Simulation summary

* C6H11I3N2O (P21/c), at 2 GPa: GGA-PBEsol unit cell dimension a 6.786 angstrom, unit-cell parameter b 14.76 angstrom, cell length c 10.90 angstrom, crystallographic density Dx 3.110 g/cc, average nearest-neighbor distance ⟨dNN⟩ 1.336 angstrom, minimum first-shell distance around C 1.089 angstrom [experiment: C6H11I3N2O (P21/c): a = 7.165, b = 15.559, c = 11.32 Å (single crystal, 150 K, single-crystal X-ray diffraction, on the paper's own axes)]
* BiMgKI6 (#149), +1% (0001) biaxial strain: r²SCAN volume per atom 45 Å3/atom
* vanadium(IV) telluride (#186), P = 0.5 GPa: rev-vdW-DF2 unit cell dimension a 3.574 angstrom, cell length c 13.43 angstrom, crystallographic density Dx 6.846 g/cc, average nearest-neighbor distance ⟨dNN⟩ 2.690 angstrom, minimum first-shell distance around Te 2.689 angstrom, longest Te–X distance (X = first-shell neighbor) 2.693 angstrom
* Al8Fe4La (#139), opposite spins on successive (110) layers: r²SCAN net magnetization 0.0 μ_B/atom
* NbGeAs (#129): LAK DOS within ~0.2 eV of EF 0.280 states/eV per atom
* ordered Hf0.75Zr0.25O2 (#38), +3% (001) biaxial strain: G0W0+BSE real part of the complex refractive index at 589 nm with excitonic effects 2.225
* AlCo2Ta2As (#122): HSE06 enthalpy of formation -0.4 eV/atom
* oxide argyrodite Li6PO5Br, +1.5% (001) biaxial strain: HSE06+BSE binding energy Eb of the lowest-energy direct exciton 0.849 eV, E_opt (first bright exciton) 6.115 eV, real part of the complex refractive index at 589 nm with excitonic effects 1.772
* PbAuPdZr (#216): GGA-PBEsol volume per atom 19 Å3/atom
* B2 W0.5Mo0.5, +2% biaxial strain parallel to (001), zero out-of-plane strain: optB88-vdW (remark: without LO-TO splitting) highest-frequency Γ mode without LO–TO splitting 156 cm^-1
* HgTiS2 (#166): RPA@r²SCAN enthalpy of formation -1.1 eV/atom
* Al4Au2PtPdSr2 (#38): PET-OMat-S (machine-learned potential) (remark: without LO-TO splitting) highest-frequency Γ mode without LO–TO splitting 319 cm^-1